formula & space group & case & functional & remark & result & experimental value \\
\hline
CCl3F3Si & C2/m & at 6 GPa & HSE06+D3 & - & a 10.93 Å; b-axis length 8.519 Å; length of lattice vector c 5.578 Å; mass density 2.605 g/cm3; average distance from each atom to its closest neighbor 1.653 Å; distance from chlorine to the closest atom in its first coordination shell 1.983 Å & CCl3F3Si (C2/m): a = 11.644, b = 9.383, c = 6.227 Å (single crystal, single-crystal X-ray diffraction, on the paper's own axes) \\
orthorhombic Al1 Cu1 Ni1 & Imma, No. 74 & pressurized to 1.5 GPa & DFT (PBEsol) & - & DOS within ~0.2 eV of E$_F$ 0.497 states/eV per atom & - \\
monoclinic Bi1 Ga1 O8 Ta2 & Cm, No. 8 & at the lattice parameters of InGaTa$_2$O$_8$ & DFT (PBEsol) & doubtful & electron effective mass 3.36 m_e & - \\
cubic Al1 Au2 Y1 & Fm-3m, No. 225 & - & DFT (r2SCAN) & - & heat of formation -0.76 eV per atom & - \\
cubic Sb1 Tl3 & Pm-3m, No. 221 & - & PBEsol+U & - & DOS within ~0.4 eV of E$_F$ 0.469 states/eV per atom & - \\
cubic Fe7 Mn1 & Fm-3m, No. 225 & - & OFR2 & - & total magnetic moment per atom 2.76 μB per atom & - \\
rhombohedral Br1 Eu2 P1 & R-3m, No. 166 & uniaxial strain ε = +2% along [11-20] & SevenNet-0 (machine-learned potential) & - & elastic strain energy 1.691 meV atom⁻¹; uniaxial stress (tension positive) 0.915 GPa & - \\
cubic Mn3 Pt1 & Pm-3n, No. 223 & - & SevenNet-0 (machine-learned potential) & not the ground state & volume per atom 14.4 Å^3/atom & Mn3 Pt1 (Pm-3m): volume = 14.08 Å³/atom (diffraction) \\